optB88-vdW gives CsSrSb [P4/nmm] an atomic volume of 48.5 Å^3/atom.
HSE06 hybrid DFT predicts that BaBF5 [Amm2] has an atomic volume of 14.1 Å^3/atom.
PET-OMat-S (machine-learned potential) predicts that Pt₂Pd₂Sn [C2/m] has an atomic volume of 16.3 Å^3/atom.
r2SCAN meta-GGA predicts that MgBeHg₆S₈ [F-43m] has an atomic volume of 23.9 Å^3/atom.
DFT (PBEsol) gives ordered Ta₀.₅Nb₀.₅Mo₅ [C2/m] an atomic volume of 15.6 Å^3/atom.
r2SCAN meta-GGA predicts that La₂Sc₂O₄SeS [Amm2] has an atomic volume of 17.7 Å^3/atom.
r2SCAN+D3(BJ) predicts that Nb2Se3 [P3m1] has an atomic volume of 20.1 Å^3/atom. In experiments on Nb2Se3 (P21/m), the volume is 20.02 Å³/atom (diffraction).
PET-OMat-S+D3(BJ) (machine-learned potential) predicts that wurtzite cadmium selenide [P6₃mc] has an atomic volume of 28.7 Å^3/atom. Experimentally, CdSe (P63mc) has a volume of 28.05 Å³/atom (diffraction).
DFT (PBEsol) gives GdGa₂ [P6/mmm] an atomic volume of 20.6 Å^3/atom. Experimentally, it has a volume of 21.30 Å³/atom (diffraction).
PET-OMat-S (machine-learned potential) predicts that LaAl₂SnSi [Cmcm] has an atomic volume of 22.6 Å^3/atom.
r2SCAN meta-GGA predicts that TaVGe [P4/nmm] has an atomic volume of 15.2 Å^3/atom.
DFT (PBEsol) gives Ta₅VCrGa [Pmm2] an atomic volume of 16.0 Å^3/atom.
r2SCAN+rVV10 gives SnTiO₃ [P2₁/m] an atomic volume of 14.0 Å^3/atom.
r2SCAN meta-GGA predicts that Rh₃Ni [Fmmm] has an atomic volume of 13.1 Å^3/atom.
DFT (PBEsol) gives Sr₂Ni₃ [P-3m1] an atomic volume of 24.2 Å^3/atom.
MACE-MPA-0 (machine-learned potential) predicts that Mo₅Sn [Cmmm] has an atomic volume of 16.5 Å^3/atom.
DFT (PBEsol) gives Ti₃Zn₂Ga [P4/mmm] an atomic volume of 14.9 Å^3/atom.
r2SCAN meta-GGA gives Au6Sn2Bi3Sb [Amm2] an atomic volume of 24.4 Å^3/atom.
PET-MAD-S 1.6 (machine-learned potential) predicts that ZrW₂MoN₂ [P4mm] has an atomic volume of 12.8 Å^3/atom.
PET-MAD-S 1.6 (machine-learned potential) gives TiPtAuCu [I-4m2] an atomic volume of 14.9 Å^3/atom.
PET-OMat-S (machine-learned potential) gives Ga₃NP₂ [I-4m2] an atomic volume of 17.5 Å^3/atom.
r2SCAN meta-GGA gives CoPt₆Ni₅ [Cmmm] an atomic volume of 13.2 Å^3/atom.
DFT (PBEsol) predicts that Ni₈In₃AuZn₄ [Immm] has an atomic volume of 13.1 Å^3/atom.
DFT (PBEsol) gives V₆Mo₅In [Immm] an atomic volume of 14.4 Å^3/atom.
r2SCAN meta-GGA predicts that RhCu₆Ag₂ [Imm2] has an atomic volume of 13.0 Å^3/atom.
r2SCAN meta-GGA predicts that Mg₄In₃Ga₂ [C2/m] has an atomic volume of 21.4 Å^3/atom.
SevenNet-0 (machine-learned potential) predicts that ordered In₀.₆Al₀.₄P₀.₂As₀.₈ [Imm2] has an atomic volume of 26.4 Å^3/atom.
r2SCAN+D3(BJ) predicts that Bi₂Ge₂O₇ [C2/m] has an atomic volume of 14.5 Å^3/atom.
MS-PBEl gives ScNbO4 [Cmmm] an atomic volume of 12.1 Å^3/atom.
PET-OMAD-S+D3(BJ) (machine-learned potential) predicts that TaTe₄I [P-1] (remark: doubtful: it relaxed to a cell whose proportions differ from the given one's by over 8%) has an atomic volume of 27.9 Å^3/atom.
r2SCAN+SOC predicts that Zr5Mo [P4/mmm] has an atomic volume of 21.8 Å^3/atom.
SevenNet-0 (machine-learned potential) gives BaCaCdAsBi [Cmc2₁] an atomic volume of 32.6 Å^3/atom.